First-principles data

[DD-PBE0] rhombohedral BaSb2As2O11 (R-3m, no. 166): calculated energy gap = 4.47 eV
[HISS] monoclinic Ag3ZnMg2Sr2Si4 (Cm, no. 8): calculated energy gap = 0.00 eV
[DFT-HSE06] Ca3WO6 (P21/c), +2.4% biaxial strain in the (100) plane: calculated energy gap = 4.73 eV; vs lab value: unstrained Ca3WO6 (P21/c): band gap 3.6 eV (powder, diffuse reflectance)
[HISS] orthorhombic P2Te5 (Fdd2, no. 43): calculated energy gap = 1.23 eV
[DFT-HSE06] orthorhombic AuKO2 (Cmcm, no. 63), biaxial ε∥ = +1.5%, (001) plane: calculated energy gap = 3.23 eV
[DFT-HSE06] CsKCd2SPo2 (Cm), +3.6% biaxial strain in the (001) plane: calculated energy gap = 1.57 eV
[HSEsol+SOC] AuAgZn2 (Fm-3m): calculated energy gap = 0.00 eV
[HISS] tetragonal Ga2Ru (P4/mmm, no. 123): calculated energy gap = 0.00 eV; vs lab value: Ga2Ru (Fddd): band gap 0.36 eV (polycrystal, 95% dense, Arrhenius fit of resistivity above 500 K)
[GW (G₀W₀@PBEsol)] wurtzite CdSe (P63mc): calculated energy gap = 1.22 eV; vs lab value: band gap 1.74 eV (300 K)
[DFT-PBEsol] orthorhombic BiAuOTe (Cmme, no. 67), under an applied pressure of 3 GPa: calculated energy gap = 0.00 eV
[DFT-HSE06] monoclinic CuMnAu4 (P2/m, no. 10): calculated energy gap = 0.00 eV
[r²SCAN+rVV10] trigonal SnHfS4 (P3m1, no. 156): calculated energy gap = 1.49 eV